Calculated properties

compound  space group  theory  result  expt.
Rb-Co-Pd compound RbCoPd4  Cmmm, orthorhombic  DFT-r2SCAN  site magnetic moment (max.) 2.37 Bohr magnetons; magnetic polarization J 0.00 T; magnitude of the spin polarization at the Fermi level 0.0 %; energetic preference for ferromagnetism over the lowest-lying alternative ordering -5 meV per magnetic atom  -
Al3CrO6  P-1  r²SCAN+U  site magnetic moment (max.) 2.39 Bohr magnetons; magnetic polarization J 0.00 T; energetic preference for ferromagnetism over the lowest-lying alternative ordering -56 meV per magnetic atom  -
W2HI5  Amm2, orthorhombic  r²SCAN+U+rVV10  site magnetic moment (max.) 1.09 Bohr magnetons; magnetic polarization J 0.00 T; energetic preference for ferromagnetism over the lowest-lying alternative ordering -444 meV per magnetic atom  -
iron indium chromium selenide Fe2InCrSe6  C2/m, monoclinic  DFT-r2SCAN  site magnetic moment (max.) 3.47 Bohr magnetons; magnetic polarization J 0.14 T; energetic preference for ferromagnetism over the lowest-lying alternative ordering -215.5 meV per magnetic atom  -
olivine LMP  -  DFT-HSE06  site magnetic moment (max.) 4.25 Bohr magnetons; magnetic polarization J 0.00 T; energetic preference for ferromagnetism over the lowest-lying alternative ordering -14 meV per magnetic atom  ordered moment = 4.29 μB (for Mn)
YTiF6  Immm  r²SCAN+U  site magnetic moment (max.) 0.73 Bohr magnetons; magnetic polarization J 0.08 T; energetic preference for ferromagnetism over the lowest-lying alternative ordering 0.0 meV per magnetic atom  -
Mn3Ni2PdAs3  Amm2  DFT-r2SCAN  site magnetic moment (max.) 3.92 Bohr magnetons; magnetic polarization J 0.00 T; magnitude of the spin polarization at the Fermi level 0.0 %; energetic preference for ferromagnetism over the lowest-lying alternative ordering -5 meV per magnetic atom  -
Ba3AcFe4O12  Im-3m  r²SCAN+U  site magnetic moment (max.) 3.69 Bohr magnetons; magnetic polarization J 0.79 T; magnitude of the spin polarization at the Fermi level 100 %; energetic preference for ferromagnetism over the lowest-lying alternative ordering 19 meV per magnetic atom  -